First-principles data

Cd2SSe3Sn (Cm), +2.4% uniaxial strain along [001] by PBEsol+D3(BJ) → calculated direct band gap 1.244 eV
Al7As6P2Sb (Pm) by PET-OMAD-S (machine-learned potential) → mean atomic volume 23.0 Å^3/atom
Ga2SeTe2 (Imm2), +2.25% uniaxial strain along [100], other dimensions held by M06 → calculated direct band gap 2.430 eV; vs experiment: unstrained Ga2SeTe2 (defect zincblende, vacancies without long-range order, F-43m): band gap = 1.27 eV (optical transmission and reflectance)
Ti2W5 (C2/m) by EAM (force field) → Hill shear modulus 117.1 GPa, Young's modulus E in the Hill approximation 300.0 GPa, polycrystalline Poisson's ratio ν (Hill average) 0.281, polycrystalline longitudinal sound velocity 5.102 km s⁻¹, S-wave velocity of the polycrystalline material 2.816 km s⁻¹, θ_D from the mean sound velocity 368.4 K
CGa2Mn2Sc2 (C2/m), at 20 GPa by GGA-PBEsol → a 10.05 Å, b 3.134 Å, unit-cell edge length c 6.684 Å, ρ_calc 6.574 g cm⁻³, nearest-neighbor distance averaged over all atoms 2.069 Å, minimum first-shell distance around Mn 1.779 Å
Ag2HgSe3SiTe (Cm) by HSE (remark: doubtful) → calculated direct band gap 0.826 eV
CGe (P3m1), at 6 GPa by HISS → calculated band-gap energy 3.22 eV
Pt2S2SeTe (P1), P1 order with 58% unlike pairs by r2SCAN+rVV10 → DOS near E_F (about ±0.4 eV) 0.226 states/eV per atom